## CdCaS₂O₈(010) surface (space group Amm2), 6.9 Å film
HSE06@PBE results
theoretical bandgap energy: 5.8 eV

## In₄Al₂P₂As₃Sb (space group P1)
HSE06 results
theoretical bandgap energy: 1.1 eV

## sinoite (disilicon dinitride oxide)
PBE results
theoretical bandgap energy: 5.8 eV

## NbTaC₂(110) surface (space group P4/mmm), 6.7 Å film
r2SCAN+rVV10 results
theoretical bandgap energy: 0.0 eV

## SnBeAs₂(11-20) surface (space group R3m), 8.0 Å film
HSE06 results
theoretical bandgap energy: 0.9 eV

## YNbO₄ (yttrium niobate) (space group P2/c), (001) surface, 8.0 Å film
PBE0@PBE results
theoretical bandgap energy: 6.3 eV
experiment: bulk YNbO4 (C2/c): optical gap 4.4 eV (luminescence excitation spectrum)

## corundum-type indium oxide(0001) surface, 7.3 Å film
HSE06@PBE results
theoretical bandgap energy: 3.0 eV
experiment: bulk In2O3 (corundum (α), R-3c): optical gap 3.7 eV

## BaSbO₂Cl (space group Cmcm)
HSE03 results
theoretical bandgap energy: 3.8 eV

## Mo₂S₃Se (space group P2₁/m)
HSE06@PBE results
theoretical bandgap energy: 1.3 eV
experiment: Mo2S3Se (alloy, P63/mmc): optical gap 1.79 eV (1 layer, photoluminescence)

## BiTaO₄ (bismuth tantalate) (space group Pmn2₁)
PBEsol0 results
theoretical bandgap energy: 4.1 eV
experiment: BiTaO4 (phase not stated): band gap 2.7 eV

## SnGe(10-10) surface (space group P6₃mc), 11.2 Å film, hydrogen-capped
r2SCAN+D3(BJ) results
theoretical bandgap energy: 0.7 eV

## Mn2NiAuSb2 (space group R3m), (11-20) surface, 4.3 Å film
PBE results
theoretical bandgap energy: 0.0 eV

## rock-salt yttrium antimonide
AM05 results
theoretical bandgap energy: 0.0 eV

## Ag₂O (silver oxide), (111) film, about 8 Å thick
HSE06@PBE results
theoretical bandgap energy: 1.5 eV

## AlNi₂As(010) surface (space group Pmc2₁), 5.7 Å film
PBE results
theoretical bandgap energy: 0.0 eV

## chalcopyrite magnesium silicon phosphide (space group I-42d)
HSE06@PBE results
theoretical bandgap energy: 1.9 eV
experiment: band gap 2.34 eV (chalcopyrite, UV-vis-NIR transmittance)

## TlAlBr4 (space group C2/m)
PBE0@PBE results
theoretical bandgap energy: 4.1 eV

## Zr₃Te₂S(10-10) surface (space group R32), 9.2 Å film
PBEsol results
theoretical bandgap energy: 0.0 eV

## Al₉Nb₂Ti(100) surface (space group C2/m), 6.8 Å film
r2SCAN+rVV10 results
theoretical bandgap energy: 0.0 eV

## MoWTa(010) surface (space group Fmm2), 9.2 Å film
PBE results
theoretical bandgap energy: 0.0 eV

## Bi4SeTe5 (space group P2/m), sheet, 2 layers
LDA results
theoretical bandgap energy: 0.4 eV

## ZrPtGe2 (space group Pmn21), (100) surface, 6.2 Å film
MS2 results
theoretical bandgap energy: 0.0 eV

## Sn₄CuPd₃ (space group P-3m1)
optB88-vdW results
theoretical bandgap energy: 0.0 eV

## ZrSiO₄ (zirconium silicate) (space group P2)
HSE06 results
theoretical bandgap energy: 6.3 eV
experiment: ZrSiO4 (phase not stated): band gap 6.5 eV